First-principles data

wurtzite gallium phosphide(11-20) surface in #186, t_film = 7.7 Å by HSE06@PBE -> theoretical electronic band gap 2.43 eV [measured: GaP (wurtzite, P63mc): band gap = 2.13 eV (nanostructure, 4 K)]
trigonal lanthanum lutetium oxide (LaLuO3) in #156, (11-20) surface, t_film = 5.6 Å by revPBE -> theoretical electronic band gap 3.09 eV [measured: LaLuO3 (Pnma): optical gap = 5.6 eV (at an unstated temperature, on a single crystal)]
orthorhombic ordered Sn0.5Si0.5O2 in #47 by HSE06@PBE -> theoretical electronic band gap 3.66 eV
Ta2ZnSi in Pmmm by PBE -> theoretical electronic band gap 0.00 eV
rhombohedral ordered ScAl1.5In1.5O6 in #146 by PBEsol -> theoretical electronic band gap 3.07 eV
β-silicon nitride by r2SCAN -> theoretical electronic band gap 4.90 eV [measured: Si3N4 (amorphous): band gap = 5.0 eV (298 K)]
B1 scandium nitride by HSE06 -> theoretical electronic band gap 0.93 eV [measured: band gap = 0.9 eV]
rhombohedral scandium oxide (Sc2O3) in #148 by HSEsol -> theoretical electronic band gap 5.90 eV [measured: Sc2O3 (Ia-3): band gap = 5.9 eV (single crystal)]
rhombohedral ordered In0.5Ga0.5S in #160, two-dimensional (2D) nanosheet, 1 ML by PBE+D2 -> theoretical electronic band gap 1.98 eV
monoclinic CuAlI4 in #12 by HSE06 -> theoretical electronic band gap 1.44 eV
TiGeO4 in Cmmm, (100) surface, 9.6 Å film by HSE06 -> theoretical electronic band gap 2.67 eV
Sn3S2Se4 in Cm by HSEsol -> theoretical electronic band gap 1.20 eV